[DFT-r2SCAN] CaLa2Zn [P4mm, #99]: lattice parameter along the a axis = 3.704 Å, unit cell dimension c = 9.372 Å
[DFT-r2SCAN] chalcopyrite ZnSiP2, substitutional platinum on the zinc site (PtZn), substituted fraction x = 1/8: lattice parameter along the a axis = 5.358 Å, unit cell dimension c = 10.49 Å, average bond length at the dopant site (4 nearest neighbors) = 2.329 Å, ΔV/V (per-atom volumes) = -0.255 %
[DFT-r2SCAN] TaW2Re4 [I4mm, #107]: lattice parameter along the a axis = 3.143 Å, unit cell dimension c = 22.08 Å, mass per unit volume = 19.70 g/cm^3, average nearest-neighbour interatomic distance = 2.696 Å, average distance from Ta to its 8 nearest neighbors = 2.754 Å
[DFT-r2SCAN] Mg2YNi [Cmcm, #63]: lattice parameter along the a axis = 4.043 Å, unit-cell edge length b = 9.948 Å, unit cell dimension c = 8.217 Å, mass per unit volume = 3.944 g/cm^3, average nearest-neighbour interatomic distance = 2.744 Å, minimum interatomic distance = 2.704 Å
[DFT-PBEsol] TiTaMoRh [F-43m]: lattice parameter along the a axis = 6.258 Å
[DFT-r2SCAN] In5PAs3Sb [Imm2, #44]: lattice parameter along the a axis = 4.360 Å, unit-cell edge length b = 4.360 Å, unit cell dimension c = 30.70 Å, mass per unit volume = 5.415 g/cm^3, average nearest-neighbour interatomic distance = 2.649 Å, minimum interatomic distance = 2.596 Å
[DFT-PBEsol] Hg5O4Br2 [Ibam, #72]: lattice parameter along the a axis = 6.164 Å, unit-cell edge length b = 11.89 Å, unit cell dimension c = 11.69 Å; vs measured: a = 6.185, b = 11.888, c = 11.746 Å (diffraction, on the paper's own axes)
[DFT-r2SCAN] Ge5Si [P31m], In substituting for Si, 1 in 6: lattice parameter along the a axis = 6.904 Å, unit cell dimension c = 6.581 Å, average bond length at the dopant site (4 nearest neighbors) = 2.566 Å, ΔV/V (per-atom volumes) = 1.658 %
[DFT-r2SCAN] YPdTl [P31m], In substituting for Tl, 1 in 9: lattice parameter along the a axis = 7.813 Å, unit cell dimension c = 3.767 Å, average bond length at the dopant site (4 nearest neighbors) = 2.807 Å, ΔV/V (per-atom volumes) = -0.181 %
[DFT-HSE06] Rb2Se2O7 [C2/c, #15], substitutional phosphorus on the oxygen site (PO) (site 1 of 4), substituted fraction x = 1/28: lattice parameter along the a axis = 13.67 Å, unit-cell edge length b = 8.051 Å, unit cell dimension c = 7.850 Å, average bond length at the dopant site (2 nearest neighbors) = 2.322 Å, ΔV/V (per-atom volumes) = 2.504 %
[DFT-r2SCAN] Pt3Ag [I4/mmm, #139], substitutional cadmium on the silver site (CdAg), substituted fraction x = 1/8: lattice parameter along the a axis = 3.966 Å, unit cell dimension c = 7.983 Å, average bond length at the dopant site (12 nearest neighbors) = 2.815 Å, ΔV/V (per-atom volumes) = 0.335 %
[DFT-r2SCAN] In4Ga3Sb7 [I-4m2]: lattice parameter along the a axis = 4.503 Å, unit cell dimension c = 44.77 Å
[DFT-HSE06] Mg2HgZn3Te6 [P3m1, #156]: lattice parameter along the a axis = 4.467 Å, unit cell dimension c = 21.95 Å
[DFT-PBEsol] L21 TiMn2Al: lattice parameter along the a axis = 5.879 Å
[DFT-r2SCAN] NaO4I [C2/c]: lattice parameter along the a axis = 7.495 Å, unit-cell edge length b = 11.77 Å, unit cell dimension c = 5.300 Å
[DFT-r2SCAN] Ta2Nb2V3C7 [R-3m, #166], substitutional lead on the vanadium site (Pb_V) (site 2 of 2), x_Pb = 16.7%: lattice parameter along the a axis = 3.112 Å, unit cell dimension c = 54.16 Å, average bond length at the dopant site (6 nearest neighbors) = 2.668 Å, ΔV/V (per-atom volumes) = 5.493 %
[DFT-r2SCAN] BaZn2Ga6 [P4/mmm], Ge substituting for Ga (10-fold site), 1 in 24: lattice parameter along the a axis = 4.837 Å, unit cell dimension c = 7.810 Å, average bond length at the dopant site (10 nearest neighbors) = 2.756 Å, ΔV/V (per-atom volumes) = 0.451 %
[DFT-r2SCAN] RuCo8S8 [I4/mmm], Se substituting for S (4-fold site), 1 in 16: lattice parameter along the a axis = 6.943 Å, unit cell dimension c = 9.825 Å, average bond length at the dopant site (4 nearest neighbors) = 2.220 Å, ΔV/V (per-atom volumes) = 1.159 %
[DFT-r2SCAN] InB3P2As2 [Amm2, #38], substitutional tellurium on the arsenic site (TeAs), substituted fraction x = 1/18: lattice parameter along the a axis = 3.517 Å, unit-cell edge length b = 7.217 Å, unit cell dimension c = 10.31 Å, average bond length at the dopant site (3 nearest neighbors) = 2.333 Å, ΔV/V (per-atom volumes) = 1.011 %
[DFT-r2SCAN] TaWCr2 [P4/mmm, #123], substitutional hafnium on the tantalum site (HfTa), x_Hf = 12.5%: lattice parameter along the a axis = 4.312 Å, unit cell dimension c = 3.049 Å, average bond length at the dopant site (8 nearest neighbors) = 2.667 Å, ΔV/V (per-atom volumes) = 0.483 %
[DFT-r2SCAN] Ag2CdSnS2Se2 [Fmm2, #42], substitutional oxygen on the sulfur site (OS), substituted fraction x = 1/8: lattice parameter along the a axis = 8.103 Å, unit-cell edge length b = 8.377 Å, unit cell dimension c = 12.05 Å, average bond length at the dopant site (4 nearest neighbors) = 2.249 Å, ΔV/V (per-atom volumes) = -2.576 %
[DFT-r2SCAN] La5As4Bi [I4/mmm]: lattice parameter along the a axis = 4.458 Å, unit cell dimension c = 31.43 Å
[DFT-r2SCAN] Mg3PtAl3Ge2 [P-62m, #189], substitutional antimony on the germanium site (SbGe), substituted fraction x = 1/6: lattice parameter along the a axis = 6.801 Å, unit cell dimension c = 4.017 Å, average bond length at the dopant site (9 nearest neighbors) = 2.908 Å, ΔV/V (per-atom volumes) = 2.138 %
[DFT-r2SCAN] C40 CrSi2, substitutional tellurium on the chromium site (TeCr), x_Te = 8.33%: lattice parameter along the a axis = 4.460 Å, unit cell dimension c = 6.378 Å, average bond length at the dopant site (10 nearest neighbors) = 2.680 Å, ΔV/V (per-atom volumes) = 5.445 %